Simulation summary

Crystal & Symmetry & Case & Functional & Remark & Result & lab value \\
\hline
GeMoV$_2$ & Ama2, No. 40 & - & PBEsol & - & density of states within about 0.2 eV of the Fermi level 0.695 states/eV per atom & - \\
Ni2Fe & P2/m & +1.8% shear strain between [010] and [001] & PBEsol & - & net moment 1.28 μB per atom & unstrained Ni2Fe (alloy, Fm-3m): saturation moment per atom 1.444 μB (2 K, SQUID) \\
Sb$_2$Se$_6$Sn$_3$ & P-31m, No. 162 & - & sX-LDA & - & calculated band gap 0.00 eV & - \\
ZrAs2O6F2 & P-3m1 & -1.2% uniaxial strain along [0001] & r2SCAN+D3(BJ) & doubtful: it relaxed to a cell whose proportions differ from the given one's by over 8% & energy relative to the unstrained cell 0.309 meV/atom; uniaxial stress, positive in tension -0.108 GPa & - \\
C22H18B2 & P21/c & at 2 GPa & non-SCC DFTB+LJ (tight binding) & - & calculated band gap 2.04 eV & - \\
In3Ga5Sb5As3 & Pmm2 & +1.5% biaxial strain in the (100) plane & r2SCAN & - & volume 29.4 Å³ per atom & - \\
InLuNiPd$_3$ & R3m, No. 160 & - & PBEsol & without LO-TO splitting & top optical phonon 310 cm⁻¹ & - \\
C$_2$HCl$_5$ & Pnma, No. 62 & at p = 2 GPa & r2SCAN+D3(BJ) & - & hole mass (harmonic mean over directions) 2.556 m_e & - \\
Ca2LuWO6 & C2/m & - & PET-OMAD-S (machine-learned potential) & - & bulk modulus 142 GPa & - \\
CuI$_6$Na & P-1, No. 2 & - & r2SCAN+SOC & - & mean electron mass 1.13 electron masses & - \\
Be$_2$P$_4$SiSn & I-4, No. 82 & - & PBEsol & - & volume 18.0 Å³ per atom & - \\
Bi$_2$Sr$_3$ & R-3, No. 148 & - & r2SCAN & - & lattice constant a 9.934 Å; lattice constant c 21.31 Å; density 5.588 g/cm³; mean distance to the nearest neighbour 3.360 Å; shortest distance from Bi to another atom 3.314 Å & - \\